Calculated properties

Zn₂SnSiN₄ (space group #31), substitutional Ga impurity at the Si site, substituted fraction x = 1/4
functional: optB86b-vdW
computed maximum gap around the Fermi energy: 1.198 eV
computed HOMO-LUMO gap: 0.000 eV

Zn2SeTe (space group R3m)
functional: DD-RSH-CAM
computed maximum gap around the Fermi energy: 1.877 eV
computed HOMO-LUMO gap: 1.877 eV
measured: ZnSe0.5Te0.5 (alloy, F-43m): band gap 2.3 eV

monoclinic As₂Se₃ (space group #14)
functional: HSE06+D3(BJ)
computed maximum gap around the Fermi energy: 2.084 eV
computed HOMO-LUMO gap: 2.084 eV
measured: band gap 1.8 eV

In₅Al₃As₆Sb₂ (space group #1)
functional: HSE06
computed maximum gap around the Fermi energy: 0.944 eV
computed HOMO-LUMO gap: 0.944 eV

BN (space group #216), substitutional Pb impurity at the B site, substituted fraction x = 1/27
functional: DD-PBE0
computed maximum gap around the Fermi energy: 3.834 eV
computed HOMO-LUMO gap: 1.141 eV
total spin moment per cell: 0.999 μ_B
maximum site-projected spin moment: 0.171 μ_B
measured: undoped BN (cubic, F-43m): band gap 6.0 eV

Ti₅Pt₅Ge₃Si₂ (space group #44), neutral Pt antisite on the Si site, 30-atom supercell
functional: r2SCAN
remark: doubtful: the moment doesn't fit the electron count, so bands are partly filled on this k-mesh
computed maximum gap around the Fermi energy: 0.590 eV
computed HOMO-LUMO gap: 0.000 eV

VNCl₄ (space group #2), neutral missing N atom, 36-atom supercell
functional: HSE06+D3(BJ)
computed maximum gap around the Fermi energy: 2.183 eV
computed HOMO-LUMO gap: 2.183 eV
total spin moment per cell: 1 μ_B
maximum site-projected spin moment: 1.047 μ_B

Rb2TeCl2Br4 (space group I4/m)
functional: B1WC
computed maximum gap around the Fermi energy: 2.896 eV
computed HOMO-LUMO gap: 2.896 eV

Ge₄SSe₃ (space group #6), neutral Se self-interstitial, 32-atom supercell
functional: HSE06
computed maximum gap around the Fermi energy: 1.353 eV
computed HOMO-LUMO gap: 1.353 eV
measured: GeS0.25Se0.75 (alloy, Pnma): band gap 1.27 eV (nanostructure, diffuse reflectance)

CsTe₄ (cesium telluride) (space group #14), neutral Te self-interstitial, 40-atom supercell
functional: rev-vdW-DF2
computed maximum gap around the Fermi energy: 0.578 eV
computed HOMO-LUMO gap: 0.578 eV

GeSe₂ (space group #122)
functional: DD-r2SCANH
computed maximum gap around the Fermi energy: 2.875 eV
computed HOMO-LUMO gap: 2.875 eV
measured: GeSe2 (amorphous): optical gap 2.2 eV (optical absorption)

MgCd₂Zn₄Te₇ (magnesium cadmium zinc telluride) (space group #160), neutral Mg antisite on the Zn site (site 1 of 4), 42-atom supercell
functional: HSE06
computed maximum gap around the Fermi energy: 1.807 eV
computed HOMO-LUMO gap: 1.807 eV

InSb₂S₄F, substitutional As impurity at the Sb site (5-fold site) in a sheet, substituted fraction x = 1/8
functional: r2SCAN
computed maximum gap around the Fermi energy: 2.147 eV
computed HOMO-LUMO gap: 2.147 eV

GaAl₂PSb₂ (space group #8), substitutional As impurity at the P site, substituted fraction x = 1/6
functional: PBEsol
computed maximum gap around the Fermi energy: 0.706 eV
computed HOMO-LUMO gap: 0.706 eV

stannite-type Cu₂ZnSiTe₄, substitutional Fe impurity at the Cu site, substituted fraction x = 1/8
functional: HSE06
computed maximum gap around the Fermi energy: 0.876 eV
computed HOMO-LUMO gap: 0.876 eV
total spin moment per cell: 3 μ_B
maximum site-projected spin moment: 2.849 μ_B
measured: undoped Cu2ZnSiTe4 (tetragonal, I-42m): band gap 1.47 eV

Sr₂MnTe₂F₂ (space group #115)
functional: HSE06
computed maximum gap around the Fermi energy: 2.620 eV
computed HOMO-LUMO gap: 2.620 eV
maximum site-projected spin moment: 4.566 μ_B

TiMn₂S₆ (titanium manganese sulfide), two-dimensional (2D) nanosheet
functional: HISS
computed maximum gap around the Fermi energy: 0.870 eV
computed HOMO-LUMO gap: 0.870 eV
maximum site-projected spin moment: 3.570 μ_B

MgZn₃S₄ (magnesium zinc sulfide) (space group #215)
functional: DD-RSH-CAM+SOC
computed maximum gap around the Fermi energy: 4.275 eV
computed HOMO-LUMO gap: 4.275 eV
measured: Zn0.75Mg0.25S (alloy, P63mc): band gap 3.95 eV (film, 300 K, optical transmission)

AgAlO2 (space group Pna21), Nb substituting for Ag, 1 in 8
functional: GAM
remark: doubtful: the moment doesn't fit the electron count, so bands are partly filled on this k-mesh
computed maximum gap around the Fermi energy: 1.022 eV
computed HOMO-LUMO gap: 0.000 eV
measured: undoped AgAlO2 (Pna21): band gap 2.8 eV (powder)

Y2Sc3InN6 (space group C2), C substituting for N (site 1 of 3), 1 in 18
functional: r2SCAN
computed maximum gap around the Fermi energy: 0.819 eV
computed HOMO-LUMO gap: 0.000 eV

Ru2Ge3 (space group P-4c2), Zn substituting for Ge (5-fold site), 1 in 24
functional: r2SCAN
computed maximum gap around the Fermi energy: 0.361 eV
computed HOMO-LUMO gap: 0.000 eV
measured: undoped Ru2Ge3 (tetragonal (high-temperature), P-4c2): band gap 0.34 eV (high-temperature phase, from resistivity, resistivity vs temperature)

SrSnS3 (space group R-3)
functional: RS-DDH
computed maximum gap around the Fermi energy: 2.873 eV
computed HOMO-LUMO gap: 2.873 eV

Cd₂SeTe (space group #156)
functional: r2SCAN
computed maximum gap around the Fermi energy: 0.665 eV
computed HOMO-LUMO gap: 0.665 eV

In₄GaAlAs₆ (indium gallium aluminum arsenide) (space group #21), substitutional Sn impurity at the In site (site 1 of 2), substituted fraction x = 1/8
functional: HSE06
computed maximum gap around the Fermi energy: 0.485 eV
computed HOMO-LUMO gap: 0.000 eV